Computed values

| compound | space group | system | theory | remark | result | experimental value |
|---|---|---|---|---|---|---|
| Li4BaP2 | R-3m, #166 | - | PET-OMAD-S (machine-learned potential) | - | Voigt–Reuss–Hill shear modulus 30.41 GPa; Young's modulus E in the Hill approximation 72.60 GPa; second-order elastic constant C11 87.01 GPa; second-order elastic constant C12 18.89 GPa; second-order elastic constant C13 12.93 GPa; second-order elastic constant C33 92.17 GPa | - |
| TiZr2Si2 | P4/mbm, #127 | - | DFT-PBEsol | without LO-TO splitting | highest-frequency Γ mode without LO–TO splitting 429 cm^-1 | - |
| ordered Cd0.4Zn0.6S0.6Se0.4 | Imm2, #44 | +3% biaxial strain in the (010) plane | DFT-PBEsol | without LO-TO splitting | highest-frequency Γ mode without LO–TO splitting 294 cm^-1 | - |
| PbRuTeO6 | P312, #149 | -2% biaxial strain in the (0001) plane | LAK | - | total magnetic moment per atom 0.22 μB per atom | - |
| rubidium hexafluorotantalate | Fm-3m, #225 | +2% uniaxial strain along [001] | r2SCAN+D3(BJ)-ATM | - | computed minimum vertical band gap 7.263 eV | - |
| indium oxide | C2/m, #12 | -3% uniaxial strain along [100] | DFT-HSE06 | without LO-TO splitting | highest-frequency Γ mode without LO–TO splitting 688 cm^-1 | In2O3 (Ia-3): highest zone-centre phonon 636 cm⁻¹ (at 10 K, by Raman spectroscopy, on a single crystal) |
| YB2C2 | I4/mcm, #140 | - | PET-OMAD-S (machine-learned potential) | - | B_0 182 GPa | YB2C2 (P4/mbm): bulk modulus 116 GPa (polycrystal) |
| Mg2Ta2O7 | C2/m, #12 | - | DFT-r2SCAN | - | orientationally averaged effective hole mass (harmonic average) 1.590 m₀ | - |
| V2NiSi2 | P4/mbm | - | r2SCAN+rVV10 | - | mean atomic volume 12.3 Å3/atom | - |
| ZrTaRu2 | P4/mmm, #123 | - | DFT-r2SCAN | doubtful | mean carrier speed at the Fermi energy 3.753 10⁵ m/s | - |
| LaFe2Al | R-3m, #166 | - | HSE12s | doubtful: the cell isn't fully relaxed | mean atomic volume 22.9 Å3/atom | - |
| SrOs2O6 | P-31m | +1% biaxial strain in the (0001) plane | DFT (LDA) | - | lowest zone-centre optic mode frequency (negative when imaginary) 98.70 cm^-1 | - |
| HfMoWO8 | P3m1 | - | r2SCAN+D3(BJ) | - | highest zone-center phonon frequency of the computed cell 1050 cm^-1 | - |
| Pt5Cu4 | I4/mmm, #139 | - | AM05 | - | DOS near E_F (about ±0.2 eV) 0.964 states/eV per atom | - |
| Mn5Pb | Cmmm, #65 | - | DFT-PBEsol | - | ρ_calc 10.50 g/cc; average nearest-neighbor distance 2.435 Å; a 3.830 Å; lattice parameter b 10.40 Å; lattice constant c 3.828 Å; mean distance between the lead site and the 12 closest atoms 2.730 Å | - |
| ZrAuCu4 | P6/mmm | - | DFT-r2SCAN | - | ρ_calc 10.34 g/cc; average nearest-neighbor distance 2.552 Å; a 4.199 Å; lattice constant c 5.707 Å; mean distance between the copper site and the 3 closest atoms 2.424 Å | - |
| L12 MnPt3 | Pm-3m | +2% biaxial strain in the (111) plane | DFT-r2SCAN | - | total magnetic moment per atom 1.16 μB per atom | unstrained MnPt3 (Cu3Au type, Pm-3m): saturation moment per atom 1.03 μB (77 K) |
| barium orthogermanate | Fddd, #70 | - | r2SCANh | - | mean atomic volume 18.4 Å3/atom | - |
| Zn5Cu4 | I4/mmm, #139 | at 8 GPa | DFT-r2SCAN | without LO-TO splitting | highest-frequency Γ mode without LO–TO splitting 227 cm^-1 | - |
| tantalum pentoxide | Cmmm, #65 | +2.4% biaxial strain in the (010) plane, other dimensions held | SevenNet-l3i5 (machine-learned potential) | - | strain energy per atom 26.69 meV atom⁻¹; avg. in-plane stress (+ = tension) 11.93 GPa | - |
| β-hafnium molybdate | C2/c, #15 | +2% biaxial strain in the (001) plane | DFT-HSE06 | - | computed minimum vertical band gap 4.521 eV; strain energy per atom 5.788 meV atom⁻¹; avg. in-plane stress (+ = tension) 3.331 GPa | - |
| Ti2HgI2Br2 | C2/m, #12 | - | r2SCAN+rVV10 | doubtful: it includes the strain energy of another functional's geometry | formation energy -1.06 eV/atom | - |
| nickel metasilicate | R-3, #148 | -0.75% uniaxial strain along [0001] | DD-RSH-CAM | - | computed electronic band gap 7.80 eV | - |
| ScZn2GaAl | Imm2, #44 | on the lattice of LaZn2GaAl | PET-OMat-S (machine-learned potential) | - | lowest zone-centre optic mode frequency (negative when imaginary) 34.70 cm^-1 | - |